First-principles data

compound & symmetry & case & theory & result & expt. \\
\hline
tetragonal BaMoO$_{4}$(0 0 1) surface & - & - & r2SCAN+U & surface energy 0.43 J/m² & - \\
Li$_{3}$As & P6$_{3}$/mmc, No. 194 & - & HSE06+D3 & computed least direct gap 2.73 eV; density 2.77 g/cm³; energy above competing phases 22 meV/atom & density 2.45 g/cm³ (Na3As type, X-ray density) \\
trirutile Cr$_{2}$TeO$_{6}$ & - & - & HSE & highest vibration at Γ, without the longitudinal shift, in HSE06 811 cm⁻¹; strength of the strongest infrared line in HSE06 2552 km/mol per formula unit; strength per volume of all the infrared lines in HSE06 80.10 km/mol per Å³; share of the strongest infrared line in the strength of all, in HSE06 34 % & - \\
ordered Hf$_{0.5}$Zr$_{2.5}$Zn$_{2}$ & P4/mmm, No. 123 & - & r²SCAN & bulk modulus 111 GPa & - \\
delafossite CuAlO$_{2}$ & R$\bar{3}$m, No. 166 & - & r²SCAN & electronic permittivity by r2SCAN 5.26 & electronic permittivity 5.1 (single crystal, in the basal plane, fit to refractive-index dispersion from interference fringes) \\
MoSn$_{2}$ & P6$_{2}$22, No. 180 & - & r²SCAN & spin polarisation of the current, negative for the minority spin 0.00 %; lowest plasma frequency of any direction 1.57 eV; highest plasma frequency of any direction 2.78 eV; resistivity times mean free path 30.0 10⁻¹⁶ Ω m²; resistivity times mean free path, along the best axis 23.7 10⁻¹⁶ Ω m²; resistivity times mean free path, along the worst axis 63.3 10⁻¹⁶ Ω m² & - \\
Sr$_{3}$Ge$_{2}$P$_{4}$ & P2$_{1}$/c, No. 14 & temperature: 300 & GGA-PBEsol & lattice thermal conductivity along c at 300 K by the Boltzmann equation in PBEsol 4.33 W/(m K) & - \\
ThTl$_{3}$ & Pm$\bar{3}$m, No. 221 & - & Ziman's formula (on r2SCAN's electron-phonon coupling, with PBEsol's spin-orbit correction) & rise of the phonon-limited resistivity with temperature at 300 K in r2SCAN, with any correction for spin-orbit coupling 0.339 % per K & - \\
Heusler ScPd$_{2}$In & - & - & r²SCAN & volume 17.4 Å³ per atom & - \\
PrMoN$_{2}$ & Pnma, No. 62 & - & Boltzmann equation in r2SCAN & share of the lattice thermal conductivity that is tunnelling between modes at 300 K by the Boltzmann equation in r2SCAN 1.63 %; mean width of the phonons, as a share of their frequency, in r2SCAN at 300 K 0.9 % & - \\
AlS(0001) surface & R3m, No. 160 & - & r2SCAN+rVV10 & surface energy 0.12 J/m² & - \\
MgHg$_{2}$CdTe$_{4}$ & I$\bar{4}$, No. 82 & temperature: 300 & r²SCAN & lattice thermal conductivity along c at 300 K by the Boltzmann equation in r2SCAN 0.76 W/(m K) & - \\